Formula & Symmetry & Method & Remark & Result & experiment \\
\hline
Bi$_{2}$TeO$_{6}$ & P2$_{1}$/c & r2SCAN shifted to the HSE06 gap + SOC & - & photon energy hν at the 1 per micron onset of direct absorption 4.62 eV; calculated absorption edge offset above E$_{g}$ 0.11 eV; photon energy hν at the 10 per micron onset of direct absorption 4.68 eV; α at 589 nm (direct transitions only) 0.00 per μm; ideal solar cell efficiency η (thickness L = 0.5 μm, direct absorption) 0.0 % & - \\
YMg$_{5}$Ag$_{6}$ & P2/m & r²SCAN & - & plasma frequency 4.99 eV; rms Fermi velocity ⟨v_F²⟩^(1/2) 7.19 ×10⁵ m/s; resistivity–mean free path product (ρλ) 15.4 ×10⁻¹⁶ Ω m²; lowest free-carrier plasma energy 4.09 eV; maximum plasma frequency 5.47 eV; ρλ product along the best axis 13.6 ×10⁻¹⁶ Ω m² & - \\
C$_{4}$H$_{4}$O$_{2}$N$_{2}$ & P2$_{1}$/c & HSE06 & - & calculated smallest direct band-gap energy E$_{g}$,dir 2.87 eV; calculated band gap in the presence of spin-orbit coupling 2.82 eV & - \\
Ta3VMo2 & P4/mmm & r²SCAN & - & width of the hyperbolic frequency range 0.00 eV; average interband ε₂ between 800 and 2500 nm 60 & - \\
CsNaSe$_{3}$ & Cmc2$_{1}$ & r2SCAN+rVV10 & - & mean net atomic charge of Cs from Bader analysis 0.77 e; mean net atomic charge of Na from Bader analysis 0.85 e; mean net atomic charge of Se from Bader analysis -0.54 e & - \\
AuV$_{2}$O$_{6}$ & Ibam & r2SCAN+U & - & magnetization M 0.00 μB/atom & - \\
BaGeS$_{3}$ & P2$_{1}$/c & r2SCAN+rVV10 & - & V/N 26.3 Å^3/atom & - \\
Nb6CoAs2 & P-62m & r²SCAN & - & mean net atomic charge of Nb from Bader analysis 0.73 e; mean net atomic charge of Co from Bader analysis -1.43 e; mean net atomic charge of As from Bader analysis -1.49 e & - \\
Cs$_{3}$GeAsSe$_{5}$ & P2$_{1}$/c & r2SCAN+rVV10 & - & electron band mass 1.60 m₀ & - \\
CsRb$_{3}$Np$_{2}$Te$_{6}$ & C2/m & r2SCAN+rVV10 & - & Np 6d contribution to N(E$_{F}$) in states per eV per Np atom 0.073; Np 5f contribution to N(E$_{F}$) in states per eV per Np atom 0.51; Te 5s contribution to N(E$_{F}$) in states per eV per Te atom 0.002; Te 5p contribution to N(E$_{F}$) in states per eV per Te atom 0.18 & - \\
Mg$_{2}$PdCuGa$_{4}$ & Amm2 & r²SCAN & - & mean net atomic charge of Mg from Bader analysis 1.60 e; mean net atomic charge of Pd from Bader analysis -1.43 e; mean net atomic charge of Cu from Bader analysis -0.90 e; mean net atomic charge of Ga from Bader analysis -0.22 e & - \\
mercurous tellurite & Pma2 & r2SCAN+rVV10 & - & electron band mass 0.64 m₀ & - \\
Ta2Pt & Fmmm & r²SCAN & - & Ta–Pt nearest-neighbor distance 2.81 Å & - \\
NbMnNiIr & Pmmm & r²SCAN & - & Mn–Ni nearest-neighbor distance 2.67 Å; Nb–Ir nearest-neighbor distance 2.67 Å & - \\
Ba$_{2}$InZrS$_{5}$ & Cmc2$_{1}$ & r2SCAN+rVV10 & - & D(E$_{F}$) 0.16 per eV per atom & - \\
tungsten telluride & P$\bar{6}$m2 & HSE06 & - & calculated smallest direct band-gap energy E$_{g}$,dir 1.39 eV; calculated band gap in the presence of spin-orbit coupling 0.97 eV; calculated direct band gap with SOC 0.97 eV & WTe2 (1T' monolayer, Pmn21): band gap 0.06 eV (monolayer, film, ARPES) \\
KLi$_{2}$Ga$_{2}$Ge$_{2}$ & R$\bar{3}$m & r²SCAN & - & ρλ along the worst axis 79.9 ×10⁻¹⁶ Ω m² & - \\
AuCrF$_{6}$ & R$\bar{3}$ & r2SCAN+U & - & formation energy from the elements -2.03 eV per atom & - \\
Tb$_{5}$C$_{2}$Br$_{9}$ & P2$_{1}$/c & r2SCAN+rVV10 & - & formation energy from the elements -1.84 eV per atom & - \\
Ag(BF$_{4}$)$_{2}$ & C2/m & r2SCAN+rVV10 & - & average on-site plus induced spin moment μ$_{s}$ per Ag 1 Bohr magnetons & - \\
BaAgInTe3 & P21/m & r2SCAN+rVV10 & - & effective mass of electrons along the crystallographic b axis 0.13 m₀; conduction-band effective mass along the [101] axis 0.20 m₀; m$_{e}$* (9° from [10$\bar{1}$]) 0.44 m₀ & - \\
LiGdCu2F8 & I422 & r2SCAN+U & - & mean Bader basin volume V$_{Bader}$ of Li 3.7 Å³; mean Bader basin volume V$_{Bader}$ of Gd 13.5 Å³; mean Bader basin volume V$_{Bader}$ of Cu 9.8 Å³; mean Bader basin volume V$_{Bader}$ of F 13.3 Å³ & - \\
La$_{2}$Ir & Pnma & r²SCAN & - & L* 70; a* (CIELAB colour) 15; b* value 7; CIELAB chroma 17 & - \\
Hf$_{2}$ZrPt$_{2}$ & P4/mbm & r²SCAN & - & Hf 5d contribution to N(E$_{F}$) in states per eV per Hf atom 0.75; Zr 4d contribution to N(E$_{F}$) in states per eV per Zr atom 1.61; Pt 5d contribution to N(E$_{F}$) in states per eV per Pt atom 0.22 & - \\
CaNi & R$\bar{3}$m & r2SCAN+rVV10 & - & Ca 3d contribution to N(E$_{F}$) in states per eV per Ca atom 0.38; Ni 3d contribution to N(E$_{F}$) in states per eV per Ni atom 0.61 & - \\
Ba$_{2}$GaSbN & P2$_{1}$/m & r2SCAN+rVV10 & - & ρλ along the worst axis 179 ×10⁻¹⁶ Ω m² & - \\
CaCoZn$_{2}$Ga & P4/mmm & r²SCAN & - & 450 nm reflectance 48 %; 550 nm reflectance 51 %; 633 nm reflectance 51 %; 650 nm reflectance 51 % & - \\
FrAuSiS$_{3}$ & C2/m & HSE06 & - & calculated band gap E$_{g}$ 2.93 eV & - \\
PtAg$_{6}$ & R$\bar{3}$m & r²SCAN & - & average interband ε₂ between 800 and 2500 nm 25 & - \\
Cu5ZnAl2 & P4/mmm & r²SCAN & - & ρλ along the worst axis 9.47 ×10⁻¹⁶ Ω m² & - \\
Sc$_{5}$Ru$_{4}$Pd & P4/mmm & r²SCAN & metallic, and in good metals electrons carry most of the heat & Wiedemann–Franz electronic thermal conductivity at 300 K 95 W/m·K; B/G 2.48; longitudinal elastic wave velocity (v$_{l}$) 5.49 km s⁻¹; speed of sound (transverse waves) 2.81 km s⁻¹; Debye-averaged speed of sound 3.15 km s⁻¹; θ$_{D}$ 368 K; amorphous limit of the lattice thermal conductivity 0.95 W/m·K & - \\
tavorite-type vanadium fluorophosphate & - & r2SCAN+U & - & Curie point T$_{c}$ 7.7 K; MFA critical temperature T$_{c}$ 13 K; θ$_{CW}$ 13 K; magnon bandwidth 12 meV; spin-wave stiffness constant D 15 meV Å²; A$_{exch}$ 0.08 pJ/m & - \\